Computed values

TASK predicts that MgLu2O4 in I4/mmm has a calculated smallest direct gap of 5.238 eV.
HSE predicts that Hg2MgSeTe2 in I-4m2 has a calculated smallest direct gap of 0.742 eV.
GGA-PBE predicts that Hf3SiO8 in P2/m has a calculated smallest direct gap of 2.993 eV.
GW (G0W0@PBE) predicts that galena (lead sulfide) in Fm-3m has a calculated smallest direct gap of 0.602 eV. In experiments on it, the smallest direct gap is 0.41 eV (rocksalt, 300 K).
r²SCAN predicts that Si<sub>2</sub>CGe in I-42d (biaxially strained by +2% in the (001) plane, cell otherwise fixed) has a calculated smallest direct gap of 0.586 eV.
GGA-PBEsol predicts that ruthenium monosilicide in F-43m has a calculated smallest direct gap of 0.477 eV. When RuSi (P213) is measured, the band gap is 0.26 eV (electrical transport).
GGA-PBE gives rhombohedral perovskite lanthanum aluminate a calculated smallest direct gap of 3.862 eV. Measurements on LaAlO3 (R-3c) find a band gap of 5.6 eV (perovskite).
HSE06@PBE gives 14H-SiC in P3m1 (+3% biaxial strain in the (10-10) plane, other dimensions held) a calculated smallest direct gap of 3.901 eV. Experimentally, unstrained SiC (cubic, F-43m) has a smallest direct gap of 6.0 eV (300 K).